## TiCu2Zn (P4/mmm, no. 123)
MACE-MPA-0 (machine-learned potential) results
volume: 14 Å³ per atom

## MgPt5Sn (P4/mmm)
GGA-PBEsol results
volume: 17 Å³ per atom

## TiNbMoCu (Pmmm)
r²SCAN results
volume: 16 Å³ per atom

## Zr4N2O5 (I4cm, no. 108)
r²SCAN results
volume: 12 Å³ per atom

## Ni2AgIr4 (Imm2, no. 44)
vdW-DF3-opt2 results
volume: 14 Å³ per atom

## GdSH (P4/nmm), at 2 GPa
GGA-PBEsol results
volume: 15 Å³ per atom

## Ta2Co3NiSi6 (R3m, no. 160), at 9 GPa
GGA-PBEsol results
volume: 13 Å³ per atom

## anatase-type ZrO2
rigid-ion Morse (force field) results
volume: 14 Å³ per atom
lab value: ZrO2 (P21/c): volume 11.70 Å³/atom (diffraction)

## Cd3Sn3Se4Te2 (C2/m, no. 12)
GGA-PBEsol results
volume: 26 Å³ per atom

## Ru4CoPtAl6 (P4/mmm, no. 123), +0.5% biaxial strain in the (001) plane
r²SCAN results
volume: 13 Å³ per atom

## ordered WS1.75Te0.25 (P3m1, no. 156)
GFN1-xTB (tight binding) results
volume: 17 Å³ per atom

## SrAgGe3 (I4mm, no. 107)
r²SCAN results
volume: 22 Å³ per atom

## Zr3O (P6322), +3% biaxial strain in the (11-20) plane
BEEF-vdW results
volume: 19 Å³ per atom
lab value: unstrained Zr3O (R-3c): volume 17.83 Å³/atom (diffraction)

## Y2Ru2O7 pyrochlore, -3% biaxial strain in the (001) plane
GGA-PBEsol results
remark: doubtful
volume: 11 Å³ per atom

## SeO2 (P42/mbc, no. 135)
r²SCAN+D3(BJ) results
volume: 15 Å³ per atom
lab value: volume 14.65 Å³/atom (173 K, diffraction)

## ordered In0.5Ga0.5Sb (P4/mmm, no. 123), +3% uniaxial strain along [110]
r²SCAN results
volume: 27 Å³ per atom